DFT results

According to r²SCAN, In4GaAlAs6 (Cm) (+1.6% biaxial strain in the (001) plane, other dimensions held) has an average nearest-neighbor distance ⟨d<sub>NN</sub>⟩ of 2.581 angstrom, a shortest center-to-vertex distance in the In coordination polyhedron of 2.641 angstrom and a longest In–X distance (X = first-shell neighbor) of 2.664 angstrom. According to HSE, CsScZnF6 (P312) has a calculated E<sub>g</sub>^dir of 7.893 eV. According to HSE12s, Nb<sub>2</sub>VW (No. 123) has a lowest optical phonon frequency at Γ (imaginary shown as negative) of 94.80 cm⁻¹. According to GGA-PBEsol, Ca<sub>2</sub>Au<sub>4</sub>AgSn<sub>3</sub> (No. 115) (same cell size and shape as Sr<sub>2</sub>Au<sub>4</sub>AgSn<sub>3</sub>) has an average nearest-neighbor distance ⟨d<sub>NN</sub>⟩ of 2.851 angstrom and an average Ca-site bond length (16 nearest neighbors) of 3.581 angstrom. At the GGA-PBEsol level, PtCu (No. 59) shows an atomic volume of 13.5 Å^3/atom. According to DFT-LDA, In<sub>3</sub>GaAs<sub>3</sub>P (No. 123) (+2.4% biaxial strain in (001), no Poisson relaxation) has a D(E) averaged from about 0.2 eV below to about 0.2 eV above E<sub>F</sub> of 0.598 states/eV per atom. At the r²SCAN level, NbV<sub>2</sub>P (No. 63) shows an atomic volume of 14.0 Å^3/atom. At the optB88-vdW level, Ti<sub>6</sub>PdSn (No. 147) shows a D(E) averaged from about 0.4 eV below to about 0.4 eV above E<sub>F</sub> of 1.203 states/eV per atom. At the r²SCAN level, Ag7Ni2 (I4/mmm) (started as Immm) shows an atomic volume of 15.8 Å^3/atom. At the GGA-PBEsol level, orthorhombic tridymite (SiO<sub>2</sub>) (No. 20) (sheared by +5.4% between the [001] and [100] axes) shows a conduction-band effective mass of 0.55 m_0. As measured, SiO2 (amorphous) has an electron mass of 0.5 m_e (film, tunnelling effective mass, thermally grown thin oxide, Fowler-Nordheim tunnelling). According to optPBE-vdW, ordered CdSe0.25S0.25Te0.5 (Aem2) has an E<sub>f</sub> of -0.54 eV atom⁻¹. According to r2SCAN+D3(BJ), WSBr<sub>4</sub> (No. 2) (same cell size and shape as WSCl<sub>4</sub>) has a median optical excitation energy of 3.440 eV. At the r²SCAN level, Nb<sub>2</sub>W<sub>3</sub>TiC<sub>6</sub> (No. 99) shows an atomic volume of 10.6 Å^3/atom. According to MACE-MPA-0 (machine-learned potential), Co3Pt5 (P4/mmm) has a Voigt–Reuss–Hill shear modulus of 101.7 GPa, a Young's modulus (Voigt–Reuss–Hill average) of 268.4 GPa, a second-order elastic constant C<sub>11</sub> of 428.4 GPa, a second-order elastic constant C<sub>12</sub> of 135.8 GPa, a second-order elastic constant C<sub>13</sub> of 192.1 GPa and a second-order elastic constant C<sub>33</sub> of 336.2 GPa. At the PET-OMat-S (machine-learned potential) level, LiVSe<sub>2</sub> (No. 164) (at a pressure of 4 GPa) shows a Voigt–Reuss–Hill shear modulus of 21.45 GPa, a Young's modulus (Voigt–Reuss–Hill average) of 57.80 GPa, a second-order elastic constant C<sub>11</sub> of 86.28 GPa, a second-order elastic constant C<sub>12</sub> of 67.71 GPa, a second-order elastic constant C<sub>13</sub> of 41.33 GPa and a second-order elastic constant C<sub>33</sub> of 95.40 GPa. At the HSE level, LuAlH<sub>6</sub> (No. 166) (remark: doubtful: it includes the strain energy of another functional's geometry) shows an E<sub>f</sub> of -0.27 eV atom⁻¹. According to MS-PBEl, Pd<sub>2</sub>Te<sub>3</sub> (No. 148) has an E<sub>f</sub> of -0.40 eV atom⁻¹. At the DFT-LDA level, RbTiBr<sub>3</sub> (No. 194) (-2.4% biaxial strain in (11-20), no Poisson relaxation) (remark: doubtful) shows a DOS spin polarization near E<sub>F</sub> of 61.16 %. At the GGA-PBEsol level, AuAg<sub>2</sub>In<sub>2</sub> (No. 107) shows an atomic volume of 19.3 Å^3/atom. According to PET-OMat-S (machine-learned potential), ScCo<sub>2</sub>Al<sub>5</sub> (No. 139) has a Voigt–Reuss–Hill shear modulus of 78.10 GPa, a Young's modulus (Voigt–Reuss–Hill average) of 188.5 GPa, a second-order elastic constant C<sub>11</sub> of 211.5 GPa, a second-order elastic constant C<sub>12</sub> of 46.91 GPa, a second-order elastic constant C<sub>13</sub> of 67.86 GPa and a second-order elastic constant C<sub>33</sub> of 176.0 GPa. According to r²SCAN, CoPd3 (R-3m) (at 15 GPa) has an atomic volume of 13.2 Å^3/atom. According to HSE, cubic PbVO<sub>3</sub> (No. 221) has an atomic volume of 11.5 Å^3/atom. Measurements on PbVO3 (P4mm) find a volume of 13.49 Å³/atom (293 K, diffraction). According to PET-OMat-S (machine-learned potential), FeSn<sub>8</sub> (No. 189) has an E<sub>f</sub> of 0.05 eV atom⁻¹. According to GGA-PBEsol, LaYAl<sub>2</sub>O<sub>6</sub> (No. 164) has a conduction-band effective mass of 0.40 m_0.